First-principles data

| Compound | Space group | Case | Method | Remark | Theoretical Eg [eV] | lab value |
|---|---|---|---|---|---|---|
| Na2Li2SeS3 | P3m1 | - | PBE+D3(BJ) | - | 0.9 | - |
| PdAg2(100) | C2/m | 4.2 Å thick | GGA-PBEsol | - | 0.0 | - |
| InSc2BN4(010) | Cm | 3.4 Å thick | HSEsol | doubtful: the cells may differ in a second way, such as a distortion that only some of them made, so their differences needn't come from the stated change | 2.5 | - |
| ZrSi2GeO8 | P2/m | - | PBE0@PBE | - | 4.2 | - |
| monoclinic hafnium(IV) oxide(010) | P21/c | 10.4 Å thick | HSE | doubtful: the cell's symmetry or starting geometry may have kept it from a lower structure | 3.0 | bulk HfO2 (monoclinic, P21/c): band gap 5.8 eV |
| Ge2BiSbTe5 | Cm | - | HSE | doubtful: the cell's symmetry or starting geometry may have kept it from a lower structure | 0.4 | - |
| pyrite-type SnO2 | Pa-3 | - | PBEsol+U | - | 0.4 | SnO2 (rutile, P42/mnm): band gap 3.8 eV (powder, UV-vis-NIR diffuse reflectance) |
| ferroelectric LiNbO3 | R3c | - | HSE06@PBE | - | 5.5 | band gap 4.0 eV (approximate) |